| crystal | symmetry | case | method | remark | result | measured |
|---|---|---|---|---|---|---|
| SrSnO2 | No. 99 | - | r2SCAN+rVV10 | doubtful: it includes the strain energy of another functional's geometry | ΔHf -2.17 eV/atom | - |
| ordered NbS1.5Se0.5 | - | isolated sheet | PBE | doubtful | E_vac − EF 6.05 eV | - |
| wurtzite ZnS | - | B4-type starting model | r2SCAN | - | εs 8.4 | ZnS (F-43m): static permittivity = 8.9 (300 K, oscillator fit to infrared reflectivity) |
| Fe3NiB4 | No. 6 | - | PBEsol | - | D(E) averaged from about 0.2 eV below to about 0.2 eV above EF 0.589 states/eV per atom; spin polarization around the Fermi energy -65.49 %; maximum local spin moment 0.891 μ_B | - |
| WO3 | No. 221 | - | LAK | - | lowest ω_opt(Γ) (< 0 if imaginary) -291.4 1/cm | - |
| Heusler LiAg2In | - | - | PBEsol | - | length of lattice vector a 6.506 angstrom; crystal density 8.140 g cm⁻³; average nearest-neighbour interatomic distance 2.817 angstrom | a = 6.57 Å (diffraction) |
| Ba3Zr2HfO9 | No. 164 | - | SevenNet-l3i5 (machine-learned potential) | without LO-TO splitting | highest optical phonon frequency at Γ 770 1/cm | - |
| CaZrMn2Co2 | Imm2 | +1% biaxial strain in the (001) plane | PBEsol | - | volume per atom 14.5 Å3/atom | - |
| Hf2VCN2 | No. 156 | - | PET-OMAD-S (machine-learned potential) | - | elastic stiffness coefficient c44 187.2 GPa; νH 0.239; longitudinal sound velocity vl (polycrystalline) 6.281 km/s; S-wave velocity of the polycrystalline material 3.678 km/s; Debye temperature ΘD from the average sound velocity 552.0 K | - |
| HfNbO4 | No. 14 | - | SevenNet-0 (machine-learned potential) | - | Debye temperature ΘD from the average sound velocity 416.1 K | - |
| NaInGeF6 | No. 216 | - | r2SCAN | doubtful | average electron effective mass 1.00 m₀ | - |
| Au2ZnSiS4 | I-42m | - | PBEsol | - | volume per atom 20.0 Å3/atom | - |